Computed values

PBE+D3(BJ) run on bromine trifluoride in Cmc2_1, orthorhombic (remark: doubtful) finished: lattice constant a = 5.675 Å, lattice constant b = 7.941 Å [observed: a = 5.315, b = 7.305, c = 6.624 Å (diffraction, on the paper's own axes)]
PBE+D3(BJ) run on 1T-titanium diselenide in P-3m1, trigonal, -1.5% biaxial strain in the (0001) plane finished: lattice constant a = 3.429 Å, cell parameter along the c axis = 5.907 Å, density = 5.681 g/cm³, nearest-neighbor distance averaged over all atoms = 2.531 Å, shortest Ti nearest-neighbour distance = 2.531 Å, longest Ti–neighbour distance in the first coordination sphere = 2.531 Å [observed: unstrained TiSe2 (CdI2 type (C6), P-3m1): a = 3.54, c = 5.99 Å; unstrained TiSe2 (hexagonal, P-3m1): density 5.26 g/cm³]
DFT-PBEsol run on CoS2 in Pa-3, at 3 GPa finished: lattice constant a = 5.352 Å, density = 5.331 g/cm³, nearest-neighbor distance averaged over all atoms = 2.221 Å, shortest Co nearest-neighbour distance = 2.228 Å, longest Co–neighbour distance in the first coordination sphere = 2.228 Å, change in cell volume = -2.487 % [observed: CoS2 (Pa-3) at ambient pressure: a = 5.536 Å (single crystal), density 4.732 g/cm³]
DFT-PBE run on SnSi2Ge3 in Imm2, orthorhombic, -2.4% biaxial strain in the (001) plane finished: lattice constant a = 3.997 Å, lattice constant b = 11.99 Å, cell parameter along the c axis = 5.913 Å, density = 4.603 g/cm³, nearest-neighbor distance averaged over all atoms = 2.440 Å, shortest Sn nearest-neighbour distance = 2.609 Å
DFT-PBE run on GeSiCSn in P-4m2, tetragonal finished: lattice constant a = 3.696 Å, cell parameter along the c axis = 10.96 Å, density = 5.135 g/cm³, nearest-neighbor distance averaged over all atoms = 2.227 Å
DFT-PBE run on ordered In0.5Ga1.5O3 in Cm, monoclinic, +3% biaxial strain in the (010) plane finished: lattice constant a = 13.19 Å, lattice constant b = 3.127 Å, cell parameter along the c axis = 6.190 Å, density = 5.604 g/cm³, nearest-neighbor distance averaged over all atoms = 1.929 Å, shortest Ga nearest-neighbour distance = 1.868 Å
DFT-PBEsol run on FePb2TaO6 in Fm-3m, cubic, +1% biaxial strain in the (111) plane finished: lattice constant a = 8.009 Å, density = 9.663 g/cm³, nearest-neighbor distance averaged over all atoms = 2.156 Å, shortest Pb nearest-neighbour distance = 2.812 Å, longest Pb–neighbour distance in the first coordination sphere = 2.849 Å, ε_⊥ (normal to the (111) plane) = -0.831 %
DFT-PBEsol run on Mo6CaS8 in R-3, rhombohedral finished: lattice constant a = 9.051 Å, cell parameter along the c axis = 11.29 Å, density = 5.425 g/cm³, nearest-neighbor distance averaged over all atoms = 2.421 Å, shortest Mo nearest-neighbour distance = 2.383 Å, longest Mo–neighbour distance in the first coordination sphere = 2.748 Å [observed: a = 9.19, c = 11.29 Å (rhombohedral, hexagonal axes)]
DFT (r2SCAN) run on Y3TiO6 in P-62m, hexagonal finished: lattice constant a = 6.829 Å, cell parameter along the c axis = 4.236 Å, density = 3.985 g/cm³, nearest-neighbor distance averaged over all atoms = 2.063 Å
DFT-PBEsol run on L10 NiFe, at 15 GPa finished: lattice constant a = 2.411 Å, cell parameter along the c axis = 3.479 Å, density = 9.404 g/cm³, nearest-neighbor distance averaged over all atoms = 2.411 Å, shortest Ni nearest-neighbour distance = 2.411 Å, longest Ni–neighbour distance in the first coordination sphere = 2.436 Å [observed: NiFe (tetrataenite, P4/mmm) at ambient pressure: a = 2.533, c = 3.582 Å (X-ray diffraction), density 8.28 g/cm³]
DFT-PBEsol run on ordered Al2.5In0.5N2As in Cm, monoclinic, -2.4% uniaxial strain along [001] finished: lattice constant a = 12.92 Å, lattice constant b = 3.464 Å, cell parameter along the c axis = 8.011 Å, density = 4.336 g/cm³, nearest-neighbor distance averaged over all atoms = 2.023 Å, shortest In nearest-neighbour distance = 2.131 Å
DFT-PBEsol run on ordered Sn0.5Ge0.5 in P3m1, trigonal, -2.4% uniaxial strain along [0001] finished: lattice constant a = 4.334 Å, cell parameter along the c axis = 13.88 Å, density = 5.630 g/cm³, nearest-neighbor distance averaged over all atoms = 2.591 Å, shortest Ge nearest-neighbour distance = 2.473 Å, longest Ge–neighbour distance in the first coordination sphere = 2.639 Å